Within revTPSS, ordered MgSe0.5Te0.5 (space group I-42d, no. 122) (under 3 GPa pressure) is found to have a cell volume per atom of 28.2 Å^3/atom.

Within r²SCAN, Rb2CaCl2I2 (space group I4/mmm) is found to have a cell volume per atom of 38.4 Å^3/atom.

Within LDA, MgO (space group F-43m, no. 216) is found to have a cell volume per atom of 11.5 Å^3/atom. Experiment gives MgO (Fm-3m) a volume of 9.34 Å³/atom (diffraction).

BiSbS2Te (space group P2/m, no. 10) was studied in rVV10, where its cell volume per atom equals 28.9 Å^3/atom.

Within r²SCAN, CuGaI4 (space group I-4, no. 82) (under 1.5 GPa pressure) is found to have a cell volume per atom of 33.9 Å^3/atom. As measured, CuGaI4 (I-4) at ambient pressure has a volume of 35.91 Å³/atom (diffraction).

Pt3In2Cu (space group P-3m1) was studied in GGA-PBEsol, where its cell volume per atom equals 16.4 Å^3/atom.

AlB4N5 (space group R3m, no. 160) ((0001) in-plane biaxial strain of -1%) was studied in GFN1-xTB (tight binding), where its cell volume per atom equals 6.8 Å^3/atom.

Within MS2, InAl4PAs4 (space group R3m, no. 160) is found to have a cell volume per atom of 23.4 Å^3/atom.

Li2AgPS4 (space group I-42m, no. 121) was studied in r²SCAN, where its cell volume per atom equals 19.9 Å^3/atom.

Within GGA-PBEsol, Ag2SiTeO6 (space group R3, no. 146) is found to have a cell volume per atom of 12.2 Å^3/atom.

Within vdW-DF-C09, SnFBr (space group P4/nmm, no. 129) is found to have a cell volume per atom of 21.2 Å^3/atom.

Within GGA-PBEsol, KLiSe (space group P4/nmm, no. 129) is found to have a cell volume per atom of 23.8 Å^3/atom. Experiment gives KLiSe (P4/nmm) a volume of 24.62 Å³/atom (diffraction).